Calculated properties

| Formula | Space group | Case | Functional | Calculated band gap [eV] | experiment |
|---|---|---|---|---|---|
| Hg2GeTe4 | I-4 | - | r2SCAN+rVV10 | 0.45 | band gap = 0.4 eV (polycrystal, Goldsmid-Sharp estimate from the measured Seebeck maximum) |
| BaSrAgAuO4 | P-1 | - | r²SCAN | 0.97 | - |
| anti-ReO3 copper(I) nitride | - | -1.5% uniaxial strain along [111] | HSE06 | 0.87 | unstrained Cu3N (anti-ReO3, Pm-3m): optical gap = 1.92 eV (UV-vis absorption) |
| hafnium disulfide (HfS2) | Fd-3m | - | N12-SX | 1.44 | HfS2 (P-3m1): band gap = 1.96 eV (n-type) |
| NaAgPo | P4/nmm | - | M06-SX | 0.37 | - |
| Tl2PbI4 | C2/m | - | GGA-PBEsol | 1.97 | - |
| Zr2CN | P4mm | - | SCAN | 0.00 | - |
| Ba2LuAgO4 | P4/mmm | - | DD-r2SCANH | 3.62 | - |